Calculated properties

crystal  symmetry  case  functional  remark  result  expt.
Ba2PbF6  Immm, #71  -  MS-B86bl  -  E_form -3.24 eV/atom  -
La2C2P4ClF  Pm, #6  -  vdW-DF2  -  hole eff. mass (directional harmonic avg.) 0.390 m_0  -
VWS2Te2  P3m1, #156  -  r2SCAN meta-GGA  -  DOS within ~0.2 eV of E_F 0.159 states/eV per atom; electron spin polarization in an energy window around E_F 28.83 %; maximum local spin moment 1.030 Bohr magnetons  -
Li2H4O2BrI  Pmm2  +1% uniaxial strain along [001]  DD-RSH-CAM  -  theoretical bandgap 6.43 eV  -
V3Pb  Pm-3n, #223  in the V3Pt lattice  rVV10  -  DOS within ~0.2 eV of E_F 1.362 states/eV per atom  -
monoclinic BaCO3  -  -  DFT (PBEsol)  -  average high-frequency dielectric constant 2.849; polarization-averaged long-wavelength refractive index 1.688  BaCO3 (witherite, Pnma): refractive index 1.6 (powder, pigment, direction-averaged)
ZnV2O6  C2, #5  sheared by +3.6% between the [010] and [001] axes  DFT (PBEsol)  -  low-frequency dielectric constant 12.4  unstrained ZnV2O6 (C2/m): static permittivity 14.6 (polycrystal, microwave dielectric measurement)
ordered LaAl0.5Ga0.5O3  R-3, #148  -  HSE06 hybrid DFT  doubtful: the cell and its end members may not have kept one structure  mixing energy relative to LaAlO3 and LaGaO3 in the R-3c structure 3.739 meV per atom  -
Nb9Fe2Ru  C2/m, #12  -  r2SCAN meta-GGA  -  theoretical bandgap 0.00 eV  -
SrPt3Ga2  P6/mmm, #191  -  rev-vdW-DF2  without LO-TO splitting  highest phonon wavenumber at q = 0 (without LO–TO splitting) 238 cm⁻¹  -
HfZr2VN4  Pmmm, #47  in the HfZr2NbN4 lattice  r2SCAN meta-GGA  -  DOS within ~0.2 eV of E_F 0.226 states/eV per atom; electron spin polarization in an energy window around E_F -18.86 %; maximum local spin moment 2.131 Bohr magnetons  -
ordered K0.75Rb0.25SrBi  I4mm, #107  -  MACE-MPA-0 (machine-learned potential)  -  mean atomic volume 45.3 Å³/atom  -
ordered ZnGa0.5Al1.5O4  R-3m, #166  +1.2% (0001) biaxial strain  r2SCAN meta-GGA  -  ΔE vs. the undeformed cell 3.669 meV per atom; mean biaxial stress (tension positive) 5.001 GPa  -
ordered SrRu2Si1.5Ge0.5  Amm2, #38  pressurized to 10 GPa  r2SCAN meta-GGA  without LO-TO splitting  highest phonon wavenumber at q = 0 (without LO–TO splitting) 434 cm⁻¹  -
K2AuSb  Cmcm, #63  -  DFT (PBEsol)  without LO-TO splitting  highest phonon wavenumber at q = 0 (without LO–TO splitting) 183 cm⁻¹  -
Ti4IrAu  P4/mmm  -  PET-OMat-S (machine-learned potential)  -  arithmetic mean of the Voigt and Reuss shear moduli 60.45 GPa; E_VRH 159.2 GPa; C11 224.9 GPa; C12 97.50 GPa; C13 128.4 GPa; C33 158.3 GPa  -